Crystal, Symmetry, System, Method, Remark, Result, observed
GaInFe₆B, #174, -, r2SCAN, -, net magnetic moment 1.69 μB/atom, -
Sr3Pd2As3, Cmcm, "(010) surface, 11.2 Å film", r2SCAN, -, calculated band gap 0.00 eV, -
CaLiN, #131, "neutral interstitial H (Hᵢ), 24-atom host supercell", r2SCAN-L, doubtful, net spin moment of the cell 0.111 μB; largest spin moment on one atom 0.003 μB, -
AlGa₃N₃P, #6, "neutral Ga vacancy (V_Ga) (site 3 of 3), 32-atom host supercell", r2SCAN, -, net spin moment of the cell 1 μB; largest spin moment on one atom 0.280 μB, -
Y2CoZn, Fm-3m, "neutral Zn-on-Y antisite, 32-atom cell, from the pure elements", r2SCAN, "doubtful: the cells may be in different spin or electronic states, so their differences needn't come from the stated change", formation energy -1.60 eV, -
Al₂AgAu₂La, #164, "(112̄0)-oriented surface, 11.0 Å slab", rev-vdW-DF2, -, density of states within about 0.2 eV of the Fermi level 0.513 states/eV per atom, -
LaMg₃Ca₂, #123, "neutral Ca vacancy (V_Ca), 72-atom host supercell", r2SCAN, -, mean outward shift of the defect site's first shell of neighbours -0.449 Å; largest shift of a host atom 0.453 Å, -
Hf2CBi, P63/mmc, "(11-20) surface, 5.1 Å film", r2SCAN, -, work function 3.99 eV, -
pyrochlore scandium disilicate, -, -, SevenNet-0 (machine-learned potential), -, shear modulus (Hill average) 141.0 GPa; Young's modulus (Hill average) 354.4 GPa; elastic constant C11 466.2 GPa; elastic constant C12 131.5 GPa; elastic constant C44 125.7 GPa; Poisson's ratio (Hill average) 0.257, "Sc2Si2O7 (beta (type C), C2/m): Young's modulus = 229 GPa (ceramic, 300 K, nanoindentation)"
GaMnGe, #129, "Zn at the Ge position (Zn_Ge), substituted fraction x = 1/8", PBEsol, -, lattice constant a 3.853 Å; lattice constant c 5.824 Å; mean distance from the doped site to its 9 nearest neighbours 2.581 Å; change in volume per atom -0.013 %, -
Al₂Cu₃Y, #191, "neutral Al vacancy (V_Al), 54-atom host supercell", mBEEF, -, density of states within about 0.4 eV of the Fermi level 0.442 states/eV per atom, -
AgCuPt₃W, #139, -, LDA, doubtful: it includes the strain energy of another functional's geometry, formation energy -0.13 eV/atom, -
Mn5Si3-type Y₅Si₃, -, -, OFR2, -, density of states within about 0.4 eV of the Fermi level 0.617 states/eV per atom, -
YbNi5, P6/mmm, -, PBEsol, -, spin polarisation near the Fermi level -41.46 %; largest spin moment on one atom 0.453 μB, -
Re₂TiS₃Se₃, #8, -, r2SCAN+rVV10, doubtful: it includes the strain energy of another functional's geometry, formation energy -0.82 eV/atom, -
Mo₃TaTi, #42, "(010)-oriented surface, 9.1 Å slab", r2SCAN+SOC, doubtful: it includes the strain energy of another functional's geometry, surface energy 2.62 J/m2, -
Fr₂PoCl₄Br₂, #139, -, HSE06, -, formation energy -1.37 eV/atom, -
BaAsF, #63, "(001)-oriented surface, 8.7 Å slab", r2SCAN+SOC, -, calculated band gap 0.00 eV, -
cubic magnesium silicide, -, "(311)-oriented surface, 17.2 Å slab", r2SCAN, -, surface energy 1.31 J/m2, -
HfCr3, C2/m, -, r2SCAN+SOC, -, density of states within about 0.4 eV of the Fermi level 0.734 states/eV per atom, -
lithium sulfide, #62, "(010)-oriented surface, 7.5 Å slab", rSCAN, -, electron affinity 1.57 eV, -
ZnAuFe, #129, "(100)-oriented surface, 11.8 Å slab", r2SCAN, -, mean distance to the nearest neighbour 2.536 Å; distance between the film's outermost nuclei 10.71 Å; shortest distance between two atoms 2.378 Å, -
TiCaP₂O₈, #12, "neutral P interstitial (Pᵢ), supercell size: 36 atoms, reference: pure elements", PBEsol, -, formation energy 3.47 eV, -
Y₈Ge₅S, #82, -, r2SCAN, -, lattice constant a 8.739 Å; lattice constant c 8.852 Å, -
Cu₂LiKBr₄, #23, "(001)-oriented surface, 8.3 Å slab", vdW-DF3-opt2, -, calculated smallest direct gap 2.286 eV, -
K₂HN₃C₃O₃, #63, "neutral H interstitial (Hᵢ), supercell size: 24 atoms, reference: pure elements", HSE06, -, formation energy 1.98 eV, -
Sn3Si5C2Ge6, P1, "neutral C vacancy (next to 4 Si), 32-atom cell, from the pure elements", PET-OMat-S (machine-learned potential), -, formation energy -0.30 eV, -
Co₄Hf₃Ge₄, #12, -, r2SCAN+SOC, -, density of states within about 0.4 eV of the Fermi level 0.627 states/eV per atom, -
PtCs₂Cl₂Br₂, #25, "neutral Br vacancy (V_Br), 28-atom host supercell", r2SCAN, -, net spin moment of the cell 1 μB; largest spin moment on one atom 0.555 μB, -
CuBaSe₂, -, "(001) thin film, ca. 9 Å thick, in the ordered crystal's own setting, outermost Se sites occupied by S", r2SCAN, -, density of states within about 0.2 eV of the Fermi level 0.306 states/eV per atom, -
AlAgAu₂Te₄, #121, "Mn at the Au position (Mn_Au), substituted fraction x = 1/8", r2SCAN+rVV10, -, density of states within about 0.4 eV of the Fermi level 0.499 states/eV per atom; spin polarisation near the Fermi level 5.16 %; net spin moment of the cell 4.211 μB; largest spin moment on one atom 4.405 μB, -
Ga₂Ir₃Fe, #123, -, PET-OMat-S (machine-learned potential), -, volume 14.1 Å³/atom, -